Calculated properties

| formula | space group | system | functional | remark | computed band gap [eV] | measured |
|---|---|---|---|---|---|---|
| GaAlAs2 | P3m1 | - | GW (G0W0@PBE) | - | 1.49 | - |
| CdTe | Cmc21 | - | HSE06@PBE | - | 1.48 | CdTe (cubic, F-43m): band gap = 1.45 eV |
| AlSc2N3 | P-3m1 | under biaxial strain of +3% in the (10-10) plane, other dimensions fixed | PBE0 | - | 2.25 | - |
| CuBa2O2Cl | R-3m | [0001] axis strained uniaxially by +1% | GLLB-SC | - | 5.05 | - |
| Ca3NSb | Pm-3m | [001] axis strained uniaxially by +1.6% | GGA-PBEsol | - | 0.30 | - |
| Al4ZnMgO8 | F-43m | - | HSE06@PBE | - | 6.38 | - |
| GaAl2PSb2 | Cm | - | HSE06@PBE | - | 1.33 | - |
| MoRu | P-3m1 | - | WC | - | 0.00 | Mo0.5Ru0.5 (alloy): band gap = 0 eV (a metal, no gap) |
| HfZrTi2N4 | I-4m2 | - | r2SCAN+SOC | - | 0.00 | - |
| PdIr3 | Pm-3m | - | GGA-PBEsol | - | 0.00 | - |
| rhombohedral LAO | - | - | BLYP | - | 4.00 | band gap = 5.6 eV (single crystal, optical measurement) |
| rock-salt HfC | Fm-3m | +1.5% uniaxial strain along [001] | GGA-PBE | - | 0.00 | - |
| TiZr2C3 | P-3m1 | - | LDA (VWN) | - | 0.00 | - |
| GeSi3 | Fmm2 | +2% uniaxial strain along [100], other dimensions held | GFN1-xTB (tight binding) | doubtful: the gap is so narrow that the bands may be crossed or inverted | 0.08 | - |
| Na2O | Fm-3m | - | r2SCAN meta-GGA | - | 2.69 | - |
| L12 Pd3La | Pm-3m | - | r2SCAN meta-GGA | - | 0.00 | band gap = 0 eV (a metal, no gap) |